[HSE06 hybrid DFT] LiAgAs2Te4 (Cm): computed lowest direct bandgap = 0.30 eV
[HSE06 hybrid DFT] demicheleite-(I) (BiSI): computed lowest direct bandgap = 2.45 eV [expt.: smallest direct gap = 1.63 eV (room-temperature photoluminescence peak)]
[HSE06 hybrid DFT] Rb2Li2ZrTe4 (P42/mcm): computed lowest direct bandgap = 2.26 eV
[HSE06 hybrid DFT] Ba3AsN (P63/mmc): computed lowest direct bandgap = 1.46 eV
[r2SCAN meta-GGA] Sr2AlSbO6 (C2/m): computed lowest direct bandgap = 3.17 eV
[HSE06 hybrid DFT] CsBi2F7 (R-3m): computed lowest direct bandgap = 5.91 eV
[r2SCAN meta-GGA] NaScTi2O6 (P21/m): computed lowest direct bandgap = 2.84 eV
[r2SCAN meta-GGA] AcScS3 (Pnma): computed lowest direct bandgap = 0.81 eV